Relaxed structures from a DFT study of Na on Si's site in Si3N4 (P31c)

They can include metastable forms and reference structures, such as a clean host or a free molecule. Learned potentials proposed many of the starting structures, and made any amorphous part.

A periodic cell (N48NaSi35, charge -3), relaxed in r2SCAN:
84
Lattice="3.8763 -6.7139 5.6197 -7.7525 0 5.6197 -3.8763 -6.7139 -5.6197" pbc="T T T"
N -3.844 -6.715 -4.003
N -2.688 -8.846 -2.61
N -6.338 -6.717 -2.571
N -2.589 -4.588 -2.609
N -1.597 -11.261 -1.459
N -5.008 -9.336 -1.279
N -8.772 -6.39 -1.261
N -1.015 -6.357 -1.271
N -1.133 -2.637 -1.281
N -3.882 -6.651 -1.218
Si -5.5 -6.107 -1.166
Si -2.545 -5.564 -1.187
N -5.648 -4.381 -1.165
Si -3.513 -8.372 -1.139
Si -6.161 -9.579 -0.005
Si -0.213 -7.327 -0.027
Si -7.953 -7.247 0.006
Si -5.229 -3.251 0.041
Si -2.284 -2.885 -0.001
N -6.305 -6.74 0.226
N -2.663 -4.563 0.221
Na -2.999 -10.94 0.263
N -2.764 -8.716 0.252
N -8.75 -7.034 1.543
N -1.026 -6.997 1.52
N -1.668 -2.296 1.526
Si 0.265 -11.679 1.632
N -5.588 -9.02 1.555
Si -10.302 -7.837 1.646
Si -2.544 -7.845 1.608
N -5 -4.053 1.565
Si -1.601 -0.539 1.64
N -1.18 -10.941 1.724
Si -5.48 -7.277 1.661
N -3.874 -6.669 1.706
Si -3.541 -4.999 1.656
N -3.852 -11.167 2.505
N -7.722 -4.469 2.486
N 0.035 -4.482 2.475
Si -4.086 -12.854 2.834
Si -5.212 -10.143 2.836
Si -7.964 -6.158 2.829
Si -0.192 -6.181 2.78
Si -6.163 -3.816 2.814
Si 1.638 -3.823 2.84
Si -9.091 -3.436 2.772
Si -1.294 -3.433 2.801
Si -2.239 -10.502 2.866
N -6.467 -11.332 3.02
N 1.379 -6.863 3.031
N -6.307 -6.657 3.036
N -2.602 -4.575 3.032
N -6.52 -2.127 3.026
N -2.634 -8.81 3.06
N -5.534 -4.375 4.335
N -4.975 -9.363 4.358
N -0.998 -6.373 4.355
Si 2.274 -6.162 4.363
Si -2.543 -5.576 4.449
Si -6.459 -12.284 4.479
Si -3.549 -8.407 4.459
N -3.863 -6.695 4.483
Si -5.503 -6.115 4.481
Si -7.418 -1.712 4.452
N -7.631 -8.841 5.113
N 0.01 -8.948 5.318
N -3.851 -2.214 5.274
Si -6.261 -9.582 5.577
Si -0.202 -7.263 5.619
Si -5.197 -3.248 5.605
N 1.434 -6.721 5.825
N -2.641 -4.562 5.84
N -6.476 -2.107 5.825
N -6.507 -11.294 5.858
N -2.606 -8.782 5.86
N -6.323 -6.616 5.883
N -5.516 -9.034 7.112
N -4.994 -4.035 7.118
Si -5.519 -7.308 7.238
N -1.012 -6.995 7.16
Si -2.556 -7.801 7.278
N -3.879 -6.69 7.28
Si -3.564 -4.983 7.278
N -3.848 -6.754 10.064

A periodic cell (N48NaSi35, charge +1), relaxed in r2SCAN with forces of up to 0.44 eV/Å left:
84
Lattice="3.8763 -6.7139 5.6197 -7.7525 0 5.6197 -3.8763 -6.7139 -5.6197" pbc="T T T"
N -3.852 -6.65 -3.987
N -2.604 -8.817 -2.613
N -6.293 -6.693 -2.587
N -2.606 -4.585 -2.632
N -4.962 -9.353 -1.268
N -0.937 -6.463 -1.286
N -8.752 -6.342 -1.254
N -5.487 -4.407 -1.332
N -1.115 -2.58 -1.298
Si -3.46 -8.441 -1.178
N -3.792 -6.746 -1.155
Si -5.431 -6.146 -1.181
Si -2.473 -5.61 -1.199
N -1.838 -11.056 -1.098
Si -6.175 -9.543 -0.018
Si -0.034 -7.351 -0.028
Si -7.929 -7.213 0.005
Si -5.181 -3.283 -0.024
Si -2.238 -2.896 -0.02
N -1.433 -10.075 0.059
Na -3.857 -11.178 0.171
N -2.526 -9.003 0.23
N -6.261 -6.725 0.208
N -2.586 -4.589 0.188
N -1.255 -10.772 1.392
N -5.509 -9.012 1.512
N -0.884 -7.116 1.521
N -8.736 -6.971 1.526
N -4.981 -4.111 1.508
N -1.638 -2.302 1.519
Si 0.312 -11.642 1.576
Si -2.433 -7.889 1.635
Si -10.274 -7.778 1.631
Si -5.421 -7.277 1.632
N -3.762 -6.753 1.601
Si -3.49 -5.028 1.605
Si -1.59 -0.572 1.646
N -3.875 -11.175 2.509
N 0.055 -4.455 2.492
N -7.71 -4.443 2.503
Si -4.065 -12.881 2.837
Si -2.301 -10.521 2.8
Si -5.219 -10.101 2.834
Si -0.145 -6.151 2.786
Si -7.901 -6.14 2.802
Si -6.125 -3.795 2.799
Si 1.626 -3.786 2.84
Si -9.077 -3.404 2.783
Si -1.301 -3.429 2.787
N -6.489 -11.254 3.025
N -2.63 -8.848 3.04
N -6.244 -6.651 3.014
N 1.523 -6.575 3.046
N -2.571 -4.598 2.998
N -6.489 -2.103 3.018
N -5.041 -9.251 4.335
N -0.954 -6.376 4.344
N -5.495 -4.348 4.334
N -3.813 -6.684 4.442
Si -5.433 -6.075 4.448
Si -2.512 -5.574 4.427
Si -7.395 -1.657 4.437
Si -6.408 -12.213 4.463
Si -3.536 -8.388 4.455
Si 2.299 -6.094 4.513
N 0.054 -8.973 5.286
N -3.854 -2.189 5.297
Si -6.287 -9.386 5.597
Si -0.181 -7.311 5.61
Si -5.206 -3.23 5.629
N -6.607 -11.116 5.779
N -2.575 -8.818 5.823
N -2.59 -4.542 5.821
N -6.478 -2.067 5.835
N 1.44 -6.723 5.858
N -6.226 -6.608 5.867
N -0.972 -7.003 7.143
N -5.581 -8.947 7.167
Si -3.505 -4.976 7.25
N -4.975 -4.05 7.173
Si -2.505 -7.819 7.251
Si -5.425 -7.217 7.278
N -3.793 -6.677 7.261
N -3.824 -6.653 10.092

A periodic cell (N48NaSi35, charge +1, net moment 2 μB), relaxed in HSE06 with forces of up to 0.20 eV/Å left:
84
Lattice="3.8763 -6.7139 5.6197 -7.7525 0 5.6197 -3.8763 -6.7139 -5.6197" pbc="T T T"
N -3.852 -6.692 -4.008
N -2.633 -8.829 -2.634
N -6.329 -6.658 -2.598
N -2.649 -4.526 -2.616
N -8.789 -6.361 -1.258
N -1.144 -6.412 -1.323
N -4.903 -9.359 -1.218
Si -3.464 -8.333 -1.198
N -3.909 -6.664 -1.208
Si -5.524 -6.116 -1.155
Si -2.623 -5.521 -1.206
N -5.617 -4.388 -1.183
N -1.137 -2.608 -1.241
Si -6.154 -9.57 -0.003
Si -0.887 -7.528 -0.042
Si -7.975 -7.255 -0.006
Si -2.283 -2.88 0.031
N -2.364 -8.505 0.128
Si -5.206 -3.269 0.06
Na -3.361 -10.942 0.198
N -6.329 -6.754 0.209
N -2.679 -4.559 0.22
N -5.507 -9.019 1.527
N -8.769 -6.998 1.516
Si 0.313 -11.7 1.621
N -1.27 -10.991 1.625
Si -10.288 -7.813 1.609
Si -5.513 -7.278 1.638
N -1.096 -6.942 1.58
N -5.02 -4.085 1.58
N -1.654 -2.293 1.562
Si -1.606 -0.557 1.647
Si -2.589 -7.785 1.703
N -3.905 -6.678 1.68
Si -3.545 -4.989 1.663
N -3.882 -11.186 2.489
N 0.045 -4.475 2.491
N -7.739 -4.507 2.556
Si 1.611 -3.789 2.718
Si -4.107 -12.87 2.829
Si -5.219 -10.139 2.825
Si -7.982 -6.186 2.836
Si -0.195 -6.169 2.798
Si -6.175 -3.851 2.84
Si -1.294 -3.424 2.829
Si -2.327 -10.546 2.917
Si -9.056 -3.449 2.854
N -6.517 -11.274 3.025
N -2.644 -8.856 3.028
N 1.407 -6.802 3.006
N -6.341 -6.718 3.021
N -2.588 -4.565 3.038
N -6.519 -2.152 3.036
N 2.093 -4.552 4.17
N -4.928 -9.38 4.352
N -3.827 -6.703 4.442
N -0.974 -6.361 4.366
Si -5.49 -6.203 4.424
Si 2.273 -6.242 4.404
Si -2.526 -5.57 4.45
N -5.555 -4.455 4.364
Si -6.453 -12.251 4.454
Si -3.508 -8.402 4.467
Si -7.402 -1.712 4.456
N 0.018 -8.956 5.336
N -3.845 -2.225 5.268
N -7.111 -8.209 5.392
Si -0.219 -7.285 5.63
Si -5.187 -3.275 5.578
Si -6.048 -9.546 5.654
N -6.647 -11.159 5.79
N -2.58 -8.793 5.85
N -6.254 -7.045 5.751
N 1.431 -6.737 5.834
N -2.613 -4.555 5.84
N -6.456 -2.11 5.821
N -5.001 -4.09 7.092
N -5.403 -9.072 7.184
N -1.014 -7.005 7.167
Si -3.537 -5.003 7.246
Si -2.54 -7.831 7.282
Si -5.458 -7.36 7.272
N -3.856 -6.699 7.276
N -3.839 -6.724 10.071

A periodic cell (N48NaSi35, charge +1, net moment 2 μB), relaxed in DD-RSH-CAM:
84
Lattice="3.8763 -6.7139 5.6197 -7.7525 0 5.6197 -3.8763 -6.7139 -5.6197" pbc="T T T"
N -3.852 -6.691 -4.014
N -2.645 -8.832 -2.643
N -6.322 -6.641 -2.607
N -2.638 -4.537 -2.622
N -8.785 -6.361 -1.257
N -1.147 -6.414 -1.32
N -4.907 -9.359 -1.217
Si -3.47 -8.328 -1.204
N -3.911 -6.659 -1.217
Si -5.526 -6.116 -1.154
Si -2.623 -5.521 -1.207
N -5.624 -4.386 -1.174
N -1.136 -2.608 -1.244
Si -6.155 -9.572 0
Si -0.886 -7.523 -0.036
Si -7.975 -7.255 -0.002
Si -2.282 -2.878 0.031
N -2.368 -8.49 0.119
Si -5.208 -3.264 0.064
Na -3.307 -10.92 0.22
N -6.328 -6.763 0.207
N -2.692 -4.554 0.215
N -5.508 -9.02 1.528
N -8.769 -6.994 1.52
Si 0.315 -11.699 1.622
N -1.267 -10.993 1.647
Si -10.288 -7.812 1.605
Si -5.512 -7.278 1.637
N -1.098 -6.945 1.585
N -5.019 -4.083 1.579
N -1.653 -2.297 1.563
Si -1.606 -0.56 1.641
Si -2.59 -7.783 1.696
N -3.906 -6.679 1.677
Si -3.546 -4.991 1.663
N -3.88 -11.184 2.503
N 0.043 -4.478 2.505
N -7.736 -4.506 2.571
Si 1.603 -3.791 2.714
Si -4.105 -12.871 2.83
Si -5.219 -10.138 2.827
Si -7.982 -6.183 2.842
Si -0.197 -6.17 2.8
Si -6.171 -3.853 2.841
Si -1.293 -3.427 2.831
Si -2.328 -10.544 2.929
Si -9.054 -3.452 2.855
N -6.509 -11.282 3.018
N -2.656 -8.857 3.021
N 1.404 -6.803 2.996
N -6.34 -6.709 3.016
N -2.581 -4.574 3.034
N -6.531 -2.157 3.03
N 2.091 -4.56 4.164
Si -6.452 -12.253 4.449
N -4.931 -9.379 4.353
N -3.827 -6.705 4.438
N -0.975 -6.367 4.366
Si 2.272 -6.254 4.392
Si -5.487 -6.202 4.419
Si -2.526 -5.573 4.448
N -5.554 -4.452 4.366
Si -3.511 -8.401 4.465
Si -7.402 -1.71 4.453
N -3.845 -2.224 5.285
N 0.019 -8.956 5.351
N -7.111 -8.204 5.399
Si -0.218 -7.286 5.633
Si -5.184 -3.275 5.58
Si -6.05 -9.543 5.655
N -6.241 -7.05 5.746
N -6.654 -11.159 5.785
N -2.578 -8.786 5.845
N 1.434 -6.743 5.824
N -2.623 -4.555 5.834
N -6.449 -2.103 5.815
N -5.004 -4.09 7.094
N -5.408 -9.076 7.185
N -1.015 -7.003 7.167
Si -3.54 -5.005 7.243
Si -2.542 -7.83 7.282
Si -5.458 -7.364 7.269
N -3.858 -6.7 7.273
N -3.84 -6.723 10.067
